Simulation summary

strontium hafnium oxide (Cmcm), [100] axis strained uniaxially by +2% by hybrid DFT (HSE06) => calculated E_g^dir 4.954 eV, strain energy per atom 1.971 meV per atom, σ (uniaxial, tension positive) 1.643 GPa [experiment: SrHfO3 (Pnma): band gap 6.1 eV (film, spectroscopic ellipsometry)]
Sr3Cu2Zn2As4 (P-3m1) by DFT (r2SCAN) => average volume per atom 22.4 A^3/atom
Ta2Ir (I4/mmm), [001] axis strained uniaxially by +1% by MS2 => calculated VBM–CBM gap 0.00 eV
beta-manganese(II) pyrovanadate (C2/m), -1.6% biaxial strain parallel to (001) by MN15 (remark: doubtful) => calculated VBM–CBM gap 4.35 eV [experiment: unstrained Mn2V2O7 (beta, monoclinic thortveitite-like, C2/m): band gap 1.75 eV (powder, UV-vis diffuse reflectance)]
AgGe2P3 (Imm2) by DFT-PBEsol => average DOS within approximately ±0.2 eV of the Fermi level 0.119 states/eV per atom, isotropic shear modulus μ (Hill approximation) 36.16 GPa, Young's modulus E in the Hill approximation 94.01 GPa, Poisson's ratio (Hill) 0.300, longitudinal wave speed c_L in a polycrystal 5.225 km/s, speed of sound (shear waves, polycrystal) 2.793 km/s
ordered Ba0.5Sr0.5WO4 (I-4) by PET-MAD-S 1.6 (machine-learned potential) => average volume per atom 15.7 A^3/atom
Ta3Pt2 (I4/mmm) by MACE-MPA-0 (machine-learned potential) => average volume per atom 16.9 A^3/atom
NbCo2Pt (Fm-3m) by DFT (r2SCAN) => average DOS within approximately ±0.2 eV of the Fermi level 0.861 states/eV per atom, mean Fermi velocity ⟨v_F⟩ 3.616 10⁵ m/s, spin polarisation in the vicinity of the Fermi level -16.27 %, largest local magnetic moment (spin contribution) 1.824 μB